formula & space group & case & method & V/N [Å³/atom] & experiment \\
\hline
titanium platinum oxide Ti₃PtO & Pm-3m & - & PBEsol & 13.2 & - \\
rhodium aluminum silicide Rh₃Al₃Si & R-3m & - & HSE06 & 14.3 & - \\
Ni-Co-Sn compound Ni₂CoSn & F-43m & - & PBEsol & 12.4 & - \\
Y-Ni-Sn-Al compound YNi₄SnAl₂ & R-3m & - & PBEsol & 15.2 & - \\
HfZr2Pd4As4 & Pm & +0.75% uniaxial strain along [001] & PET-MAD-S 1.6 (machine-learned potential) & 18.2 & - \\
C₁₈H₈O₄ & P2₁/c & - & r2SCAN+D3(BJ) & 9.9 & - \\
Cu₃VS₃Te & R3m & - & LDA & 19.3 & - \\
cesium sodium hafnium selenide Cs₂Na₂HfSe₄ & C222 & - & PET-OMat-S (machine-learned potential) & 39.0 & - \\
ZnAl2Se4 & R-3m & +3% biaxial strain in the (0001) plane & r2SCAN+D3(BJ) & 24.2 & unstrained ZnAl2Se4 (I-4): volume = 23.58 Å³/atom (diffraction) \\
Sn₅S₂Se₂Te & R3m & +0.8% biaxial strain in the (10-10) plane & r2SCAN & 27.9 & - \\
hafnium aluminum nitride Hf₇AlN₂ & Fm-3m & - & PET-MAD-S 1.6 (machine-learned potential) & 17.5 & - \\
rubidium mercury phosphide RbHg₄P₃ & R-3m & - & r2SCAN & 26.3 & - \\
AsS & P63/mmc & at 4.5 GPa & rev-vdW-DF2 & 17.8 & AsS (P21/c) at ambient pressure: volume = 24.99 Å³/atom (293 K, diffraction) \\
tantalum tungsten titanium carbide Ta₂W₃TiC₆ & P4mm & - & SG4 & 10.4 & - \\
NaUO4 & R-3m & - & SevenNet-l3i5 (machine-learned potential) & 13.9 & volume = 13.28 Å³/atom (diffraction) \\
hcp Ta & P63/mmc & - & OFR2 & 18.2 & Ta (P-421m): volume = 18.44 Å³/atom (295 K, diffraction) \\